{"compound": "InAlP2", "space_group": "I-42d", "method": "DD-r2SCANH with spin-orbit coupling", "theoretical band gap [eV]": 2.52, "measured": "In0.5Al0.5P (zincblende random alloy, F-43m): smallest direct gap = 2.6 eV (film, low-temperature optical absorption)"}
{"compound": "cubic Mg3CdPo4", "space_group": "#215", "method": "r2SCAN+rVV10", "volume [Å³/atom]": 36.7}